Simulation summary

Stillinger-Weber (force field) predicts that Cd5Zn3Se8 [Cm] has a bulk modulus K of 59 GPa.
DFT-r2SCAN predicts that InGa4AlAs6 [P3m1] has an average electron effective mass of 0.05 m_0.
DFT-PBEsol predicts that Na6SbBi [P-6m2] (+2% uniaxial strain along [0001]) has an atomic volume of 30.1 A^3/atom.
DFT-PBE predicts that MgCdF4 [Cmmm] (biaxially strained by +3% in the (010) plane) has an energy difference ΔE with respect to the unstrained lattice of 14.56 meV per atom and a half-trace of the in-plane stress tensor (compression negative) of 5.796 GPa.
MACE-MPA-0 (machine-learned potential) predicts that a 2D form of MoTe2 (ε_biax = -0.5% in plane) has a frequency of the lowest Γ-point optical mode (negative values denote imaginary frequencies) of 110.2 1/cm.
DFT-r2SCAN gives YNbO4 [P4/nbm] a formation energy of -3.46 eV/atom.
DFT-PBEsol predicts that Al4O5 [Cmcm] (under 10 GPa) has a longest Al bond length in the first coordination shell of 1.924 angstrom and a relative volume variation of -6.570 %.
DFT-PBE gives CdMgSTe [R3m] (biaxially strained by +1% in the (10-10) plane) an energy difference ΔE with respect to the unstrained lattice of 1.072 meV per atom and a half-trace of the in-plane stress tensor (compression negative) of 0.660 GPa.
DFT-PBE predicts that B2 MgAg [Pm-3m] (under 4 GPa) has an electronic density of states near the Fermi level (within about 0.2 eV) of 0.284 states/eV per atom and a mean Fermi velocity ⟨vF⟩ of 12.88 10⁵ m/s.
MACE-MPA-0+D3(BJ) (machine-learned potential) gives LuScTa2O8 [P2] (biaxially strained by -0.75% in the (001) plane) an atomic volume of 12.0 A^3/atom.
DFT-PBEsol gives R-Nb2O5 [C2/m] (+1.5% uniaxial strain along [010]) a calculated bandgap of 2.11 eV. In experiments on unstrained Nb2O5 (phase not stated), the band gap is 3.4 eV (approximate).
PET-OMAD-S (machine-learned potential) gives Hf2ZrTiO8 [P-42m] (-1.5% biaxial strain parallel to (001), zero out-of-plane strain) an energy difference ΔE with respect to the unstrained lattice of 8.361 meV per atom and a half-trace of the in-plane stress tensor (compression negative) of -8.810 GPa.
rVV10 gives Ti2CCl2 [P-3m1] an electronic density of states near the Fermi level (within about 0.2 eV) of 0.325 states/eV per atom.
DFT-PBEsol predicts that Zn6S2Se3Te [Cm] (-2.4% uniaxial deformation along [010]) has a longest S bond length in the first coordination shell of 2.345 angstrom and a mean transverse strain ε_trans of 0.707 %.
MACE-MPA-0 (machine-learned potential) gives HfTi2SiO8 [C2/m] a formation energy of -3.16 eV/atom.
DFT-PBE gives vacancy-ordered double perovskite Rb2PtBr6 [Fm-3m] (on the lattice of Rb2SeBr6) a Voigt–Reuss–Hill shear modulus of 4.43 GPa, a modulus of elasticity (Hill average) of 11.21 GPa, an elastic modulus C11 of 12.81 GPa, an elastic modulus C12 of 5.53 GPa and an elastic modulus C44 of 5.05 GPa.
GW (G0W0 from PBE) gives t-ZrO2 a calculated bandgap of 5.47 eV. Measurements on ZrO2 (P42/nmc) find a band gap of 5.8 eV (tetragonal).
PET-OMat-S (machine-learned potential) predicts that Pd2CuSn [P3m1] has an elastic modulus C44 of 38.60 GPa, a Hill-averaged Poisson ratio of 0.410, a polycrystalline P-wave velocity of 3.676 km s⁻¹, a transverse acoustic velocity vT in polycrystalline form of 1.436 km s⁻¹ and an elastic-constant Debye temperature TD of 188.6 K.
DFT-PBEsol gives SnSi7 [P-43m] (+0.5% uniaxial deformation along [110]) an energy difference ΔE with respect to the unstrained lattice of 0.224 meV per atom and a uniaxial stress (tension positive) of 0.672 GPa.
PBE+D3 gives In2Ga2Se3Te [P3m1] an atomic volume of 28.9 A^3/atom.
DFT (LDA) gives 1T-PtSe2 [P-3m1] an atomic volume of 19.3 A^3/atom. In experiments on it, the volume is 20.18 Å³/atom (diffraction).
DFT-r2SCAN gives Sr2TiSnO6 [P4/mmm] a crystal density of 5.714 g/cm3, an average nearest-neighbor distance of 2.138 angstrom, an a-axis length of 5.638 angstrom, a c-axis length of 4.002 angstrom and an average Sr-site bond length (12 nearest neighbors) of 2.823 angstrom.
DFT-r2SCAN predicts that HfTa2ZrSi4 [Pmm2] (biaxially strained by +1% in the (001) plane) has a longest Si bond length in the first coordination shell of 3.072 angstrom and a (001) out-of-plane strain of -1.310 %.
DFT-PBE gives Au5Zn [R32] an atomic volume of 17.6 A^3/atom.
rVV10 gives Ga2AlB2N5 [Imm2] (biaxially strained by -1.2% in the (001) plane) (remark: without LO-TO splitting) a maximum zone-center phonon frequency (no LO-TO splitting) of 983 1/cm.
SevenNet-l3i5 (machine-learned potential) predicts that ThO2 [I41/amd] has an atomic volume of 20.0 A^3/atom. When ThO2 (Fm-3m) is measured, the volume is 14.63 Å³/atom (diffraction).
DFT-PBEsol gives Na2CaZnF6 [P4/mmm] a crystal density of 2.960 g/cm3, an average nearest-neighbor distance of 2.186 angstrom, an a-axis length of 4.240 angstrom, a c-axis length of 8.281 angstrom and an average Na-site bond length (12 nearest neighbors) of 2.981 angstrom.
DFT-r2SCAN gives TaN [P63mc] an electronic density of states near the Fermi level (within about 0.2 eV) of 0.191 states/eV per atom and a mean Fermi velocity ⟨vF⟩ of 2.914 10⁵ m/s.
DFT-r2SCAN predicts that HgZnSeTe [P3m1] (biaxially strained by +3% in the (11-20) plane) has a calculated bandgap of 0.00 eV.
GW (G0W0 from PBE) predicts that 2H-WSe2 (biaxially strained by +1.2% in the (0001) plane) has a calculated bandgap of 1.21 eV. Measurements on WSe2 (P63/mmc) find a band gap of 1.2 eV (n-type).
DFT (LDA) predicts that TiTaAl6 [Cmmm] (biaxially strained by -3% in the (001) plane) has a longest Ta bond length in the first coordination shell of 2.787 angstrom and a (001) out-of-plane strain of 0.853 %.
DFT (LDA) predicts that a 2D form of SnGeTe2 (ε_biax = +4% in plane) (remark: doubtful) has an ionization potential (IP) of 4.61 eV.